Simulation summary

compound; space group; system; method; volume per atom [Å3/atom]; measured
tetragonal Mg2Sc; I4_1/amd; -; PET-OMat-S (machine-learned potential); 22.9; -
orthorhombic Zr2SrBaO6; Pmm2; -; PBEsol; 14.4; -
hexagonal TaNbSe2Te2; P-6m2; -; rev-vdW-DF2; 24.3; -
rhombohedral ZnMg3O4; R-3m; -; MACE-MPA-0+D3(BJ) (machine-learned potential); 9.5; -
SiGe11; P3m1; -; PBEsol; 23.5; -
orthorhombic Sn8AuNi; C222; +1% biaxial strain in the (001) plane; r2SCAN; 24.4; -
monoclinic Ge3C5; Cm; -; rev-vdW-DF2; 12.8; -
rhombohedral CdPbSeTe; R3m; +1.2% biaxial strain in the (10-10) plane; PET-OMat-S (machine-learned potential); 29.7; -
Ge2Ga2S5; P-3m1; -; rev-vdW-DF2; 19.3; -
rhombohedral SnZn2GeO6; R3; -3% biaxial strain in the (0001) plane; rigid-ion Morse (force field); 9.8; -
trigonal HgCdO2; P3m1; -; RPBE; 18.6; HgCdO2 (C2/m): volume 15.04 Å³/atom (diffraction)
tetragonal SrHCl; P4/nmm; -; PBE+D3(BJ); 19.2; volume 19.50 Å³/atom (diffraction)
rhombohedral Ni2PtCo2; R-3m; +0.8% biaxial strain in the (0001) plane; EAM (force field); 11.9; -
Sn2Zr2CGe3; R3m; -; PET-OMat-S (machine-learned potential); 25.2; -
trigonal AlGaAsSb; P3m1; at 0.5 GPa; PBE; 26.6; -
SnTiMoTe6; Cm; -; PBE; 29.0; -
orthorhombic TaScO4; Pnc2; -; PBEsol; 11.5; -
orthorhombic Sn2Cu3Au3; Amm2; -; PBEsol; 16.5; -
SnSi3C2Ge2; Cm; -0.5% biaxial strain in the (001) plane; PET-OMat-S (machine-learned potential); 16.6; -
La3TiAl2O9; P4/mmm; -1% uniaxial strain along [110]; PET-OMat-S (machine-learned potential); 11.5; -
orthorhombic TiSnSr2O6; Pmm2; -; LAK; 13.0; -
rhombohedral GaCuTe2; R-3m; -; PBEsol; 21.9; -
Ta3Ir3Ge2Si; P-6; -; PBE; 15.6; -
gupeiite (Fe3Si); -; -; PBE; 11.1; volume 11.34 Å³/atom (diffraction)
tetragonal Hf4PbSrBa2O12; I4/mmm; -0.8% uniaxial strain along [100]; PET-OMat-S (machine-learned potential); 14.5; -
cubic CdCo4Mn3O12; Im-3; -; PBE+U; 9.9; -
monoclinic WNbSi4; C2/m; -; PBE; 14.2; -
orthorhombic Ti2TaZrSi4; Cmmm; -0.75% biaxial strain in the (001) plane; PBEsol; 15.3; -
rhombohedral Ge2BiSbTe5; R3m; +1.6% biaxial strain in the (0001) plane; rev-vdW-DF2; 31.8; -
orthorhombic Cd2SeS; Pmn2_1; +0.5% biaxial strain in the (001) plane; MACE-MPA-0 (machine-learned potential); 28.3; -
tetragonal ZnCd2S2Se; I-4m2; +1% biaxial strain in the (001) plane; Stillinger-Weber (force field); 24.1; -
patronite VS4; C2/c; -; r2SCAN+D3(BJ); 20.6; volume 20.99 Å³/atom (diffraction)